First-principles data

With HSE06, we obtain for MoO4Zn (space group P21/c, no. 14) a calculated smallest direct gap of 5.785 eV. When MoO4Zn (P2/c) is measured, the band gap is 3.17 eV (powder, diffuse reflectance).

Calculations on Rb4SSe (space group P4/mmm, no. 123) (-1% biaxial strain parallel to (001)) with PBEsol yield a calculated smallest direct gap of 1.898 eV.

With HSE06, we obtain for MgZn2O3 (space group P3m1) (+2% biaxial strain in the (0001) plane) a calculated smallest direct gap of 2.782 eV. In experiments on MgZn2O3 (alloy, P63mc), the band gap is 3.99 eV (film, optical transmission).

Calculations on AsBiCaMgSr (space group Cmc21, no. 36) with GLLB-SC yield a calculated smallest direct gap of 1.795 eV.

Calculations on Li3N (space group Pm-3m, no. 221) with r²SCAN0 yield a calculated smallest direct gap of 3.523 eV.

With HSE06, we obtain for CsRbP2F8 (space group C2) a calculated smallest direct gap of 6.058 eV.

With r2SCAN, we obtain for CdMg3S2Te2 (space group Pm) (-1.5% biaxial strain in the (001) plane) a calculated smallest direct gap of 1.424 eV.

With AM05, we obtain for Ca2MgN2 (space group C2/m, no. 12) (-0.5% biaxial strain parallel to (001)) a calculated smallest direct gap of 0.259 eV.

Calculations on HfZrPtS6 (space group Cm) (on the lattice of HfZrPtSe6) with GW (G0W0 from HSE06) yield a calculated smallest direct gap of 2.496 eV.

With GW (G0W0 from r²SCAN), we obtain for Ba2Li2S5Zr (space group C2/m, no. 12) (+1% biaxial strain parallel to (001), zero out-of-plane strain) a calculated smallest direct gap of 2.684 eV.

With HSE06, we obtain for Sr4Ti3O10 (space group I4/mmm) (+1% biaxial strain in the (001) plane, other dimensions held) a calculated smallest direct gap of 3.631 eV.

With HSE06, we obtain for Al3BiInP3 (space group P3m1, no. 156) a calculated smallest direct gap of 0.325 eV, a VRH shear modulus G of 37.60 GPa, a polycrystalline Young's modulus (Hill) of 95.69 GPa, an elastic constant C11 of 124.7 GPa, an elastic constant C12 of 46.67 GPa and an elastic constant C13 of 35.35 GPa.